compound; space group; case; expt.; theory; remark; result
NaCl-type YSb; -; -; volume 29.28 Å³/atom (diffraction); vdW-DF-C09; -; volume 29 Å³/atom
Hf2MoPt; P4/mmm, No. 123; -; -; AM05; -; density of states within about 0.4 eV of the Fermi level 0.634 states/eV per atom
ZnSe; -; -; electronic permittivity 6.1 (zincblende), refractive index 2.6 (cubic, single crystal, at 633 nm); LDA+U; -; "mean electronic relative permittivity 6.967; long-wavelength refractive index (mean over directions) 2.639; birefringence (extraordinary less ordinary index) 0.000"
Y2PtAg; Fm-3m, No. 225; -; -; DFT (PBEsol); -; elastic Debye temperature 228.4 K
MoCuAl2; P4/mmm, No. 123; -; -; WC; -; "density of states within about 0.2 eV of the Fermi level 0.590 states/eV per atom; mean Fermi velocity 3.451 10⁵ m/s; spin polarisation near the Fermi level 8.10 %; largest spin moment on one atom 0.288 μB"
BaSrZn2SiGa; P3m1, No. 156; -; -; DFT (PBEsol); -; phonon-limited resistivity at 300 K 63 μΩ cm
NbCu; P63/mmc; -; -; DFT (PBEsol); without LO-TO splitting; top optical phonon 335 cm-1
TiMo2Si2C5; P3m1, No. 156; -; -; vdW-DF-cx; -; energy of formation 0.1 eV/atom
CSi3; P-4m2, No. 115; -; -; DFT-LDA; -; "density of states within about 0.2 eV of the Fermi level 0.152 states/eV per atom; mean Fermi velocity 4.079 10⁵ m/s"
BaInGe; C2/m, No. 12; -; -; r2SCAN+D3(BJ); doubtful: it includes the strain energy of another functional's geometry; energy of formation -0.7 eV/atom
Mg3Sc4Ta; P4/mmm, No. 123; -; -; r2SCAN meta-GGA; -; density of states within about 0.2 eV of the Fermi level 0.965 states/eV per atom
V2Ir3Ga; P4/mmm, No. 123; -; -; DFT (PBEsol); -; lowest optical phonon at the zone centre (negative if imaginary) 68.26 cm⁻¹
RhNiAl2; Pmma, No. 51; -; -; DFT (PBEsol); -; "lowest optical phonon at the zone centre (negative if imaginary) 79.64 cm⁻¹; electron-phonon coupling constant λ 0.285; electrons' mean free path at 300 K 18.35 nm"
Ag10InSn; C2/m, No. 12; -; -; r2SCAN meta-GGA; -; "density 10.01 g/cm³; mean distance to the nearest neighbour 2.899 Å; lattice constant a 8.494 Å; lattice constant b 8.479 Å; lattice constant c 6.407 Å; β of the conventional cell 109.3 °"
Ni4AgSb; C2/m, No. 12; -; -; optB86b-vdW; -; theoretical band gap 0.0 eV
Ba2LaRuO6; R-3; +1.5% biaxial strain in the (0001) plane; -; HSE06 hybrid DFT; not the ground state; net moment 0.3 μB/atom